Calculated properties

r²SCAN+D4 run on AuAs₂F₁₂ (#2) finished: density of states within about 0.4 eV of the Fermi energy = 0.180 states/eV per atom
r²SCAN+rVV10 run on CuNiTe (#129) finished: formation energy from the elements = -0.1 eV atom⁻¹
r2SCAN run on WTaSi₄ (#12) finished: a-axis lattice constant = 12.56 Å, unit-cell parameter b = 3.239 Å, unit cell dimension c = 8.597 Å
r2SCAN run on GaAlIn₂S₃Se, 2D slab (remark: doubtful) finished: directionally averaged hole effective mass (harmonic mean) = 3.236 m_0
r2SCAN run on Sn₂Sc₆N (#225), (111) facet, 20.5 Å thick finished: WF = 3.8 eV
HLE17 run on RhIrLaSb₂ (#129), (100) facet, 4.6 Å thick finished: density of states within about 0.2 eV of the Fermi energy = 0.608 states/eV per atom
HSE06 run on TiWSiC₃ (#156), (112̄0) facet, 6.3 Å thick (remark: doubtful) finished: electron affinity (EA) = 3.9 eV
HSE06 run on ordered Mg₀.₂₅Cd₀.₇₅Te (#8), Ga substitutional on Cd (site 2 of 3), 1 of 12 replaced finished: calculated E_gap (HOMO-LUMO) = 0.000 eV
r²SCAN+SOC run on CuNb₂ (#140), (101) facet, 9.5 Å thick finished: density of states within about 0.2 eV of the Fermi energy = 1.077 states/eV per atom
PBEsol run on Zn₃Ni₂IrZr₃ (#189), (101̄0) facet, 12.2 Å thick finished: density of states within about 0.2 eV of the Fermi energy = 0.810 states/eV per atom
PBEsol run on Sn3SiGe4C8 (Fmm2) finished: B0 = 168 GPa
AM05 run on TaLi₃O₄ (#217) finished: average electron effective mass = 1.29 m_0
PBEsol run on Pt₂Ti₂Mg (#127), neutral C at an interstitial site, periodic cell with 30 atoms finished: density of states within about 0.4 eV of the Fermi energy = 0.706 states/eV per atom
r²SCAN+D3(BJ)-ATM run on NbVO₄ (#88), (001) facet, 5.1 Å thick finished: magnetic moment = 0.3 μB per atom
PBEsol run on Ga₅RhZr₃ (#189), (101̄0) facet, 22.9 Å thick finished: surface energy σ = 1.7 J m-2
HSE06 run on L10 FeNi (#123) finished: density of states within about 0.4 eV of the Fermi energy = 0.520 states/eV per atom, spin polarization near the Fermi level = -63.23 %, maximum spin magnetic moment on a single atom = 3.257 μ_B; vs experiment: FeNi (alloy, Fm-3m): ordered moment 2.6 μB (for Fe, neutron diffuse scattering)
PBEsol run on Sc5IrPt4 (P4/mmm) finished: V/N = 17 Å³/atom
HSE06 run on W₅Al₂ (#166) finished: V/N = 16 Å³/atom
PBEsol run on Al₅Co₄Nb (#123), neutral Nb monovacancy, periodic cell with 40 atoms finished: density of states within about 0.4 eV of the Fermi energy = 0.495 states/eV per atom
PET-OMat-S (machine-learned potential) run on RhAg2Au6 (Immm) finished: GH = 25.51 GPa, aggregate Young's modulus Y (VRH) = 71.90 GPa, highest Γ-point phonon frequency of the simulation cell = 145.1 cm-1, formation energy referenced to the I4/mmm phases of RhAu₈ and RhAg₈ = -37.31 meV atom⁻¹, Poisson's ratio (Voigt–Reuss–Hill average) = 0.409, longitudinal sound speed in the polycrystalline material = 3.232 km s⁻¹
HSE06 run on Ba3Rh (Cmcm), (100) surface, 10.6 Å film (remark: doubtful: it includes the strain energy of another functional's geometry) finished: surface energy σ = 0.5 J m-2
r2SCAN run on Ag (#225), (311) facet, 7.3 Å thick finished: density of states within about 0.2 eV of the Fermi energy = 0.254 states/eV per atom
LDA run on orthorhombic SnPd₂, In substitutional on Sn, 1 of 8 replaced finished: density of states within about 0.4 eV of the Fermi energy = 0.344 states/eV per atom
LDA run on InGa4As2Sb3 (I-4m2), Te substituting for Sb (next to 4 Ga), 1 in 15 (remark: doubtful: it includes the strain energy of another functional's geometry) finished: ΔE_sub = -0.1 eV
mBEEF run on ZrScGe₄ (#38), (010) facet, 7.6 Å thick finished: density of states within about 0.2 eV of the Fermi energy = 0.676 states/eV per atom
PBEsol run on Ti4AlSb, (110) film, about 10 Å thick (on the ordered crystal's own axes), with Ta for the outermost Ti finished: density of states within about 0.2 eV of the Fermi energy = 1.166 states/eV per atom
PBEsol run on SrRbSb (#129), (101) facet, 9.3 Å thick finished: calculated electronic band gap = 1.0 eV
HSEsol run on GaFe₃, (101̄0) surface slab, approximately 13 Å thick, with Ni on the outermost Fe sites finished: magnetic moment = 1.9 μB per atom
HSE06 run on RbFeMo2O8 (P-3), (10-10) surface, 4.9 Å film (remark: not the ground state) finished: calculated electronic band gap = 3.4 eV
PBEsol run on VAlF5 (Immm) finished: magnetic moment = 0.4 μB per atom
PBEsol run on Al₄ZnNi (#70), Sn substitutional on Al, 1 of 16 replaced finished: ΔE_sub = 0.3 eV
SCAN+rVV10 run on cubic CeO₂, C substitutional on O, dopant: C, 2.5% finished: total magnetic moment per cell = 2 μ_B, maximum spin magnetic moment on a single atom = 0.732 μ_B